According to r2SCAN, cerium dialuminide (P6/mmm) has a volume of 22.8 Å³/atom. Experiment gives CeAl2 (Fd-3m) a volume of 21.74 Å³/atom (diffraction).
According to r2SCAN, Ag5Fe3Al2O10 (Pm) has a volume of 13.2 Å³/atom.
According to r2SCAN+rVV10, CsLa2Br5 (I4/mcm) has a volume of 32.9 Å³/atom.
At the r2SCAN level, sodium antimonate (R-3c) shows a volume of 11.4 Å³/atom. Measurements on NaSbO3 (R-3) find a volume of 12.92 Å³/atom (diffraction).
According to r2SCAN, PtRh2O4 (P-3m1) has a volume of 11.9 Å³/atom.
According to r2SCAN, Ba2Cu2O5 (Pmmm) has a volume of 14.1 Å³/atom.
According to HSEsol, RbCdAs (P-6m2) has a volume of 31.6 Å³/atom.
At the r2SCAN+rVV10 level, BiSb3O8 (C2) shows a volume of 12.7 Å³/atom.
At the r2SCANh level, o-hafnia (Pca21) shows a volume of 11.1 Å³/atom. In the lab, HfO2 (P21/c) shows a volume of 11.53 Å³/atom (diffraction).
According to PBEsol, NaMg2Cd2P3 (R-3m) has a volume of 21.7 Å³/atom.
According to r2SCAN, MnFeAs (P-62m) has a volume of 13.1 Å³/atom. When MnFeAs (P-62m) is measured, the volume is 13.38 Å³/atom (diffraction).
At the PBE level, ScIr2Ga (Fm-3m) shows a volume of 15.3 Å³/atom.
According to r2SCAN, GdGaUO6 (P21) has a volume of 13.6 Å³/atom.
According to r2SCAN, CeNiGa (P-62m) has a volume of 17.9 Å³/atom.
At the r2SCAN+U level, CaLaFeO4 (I4mm) shows a volume of 13.1 Å³/atom.
According to r2SCAN, LiMnB4 (P6/mmm) has a volume of 8.4 Å³/atom.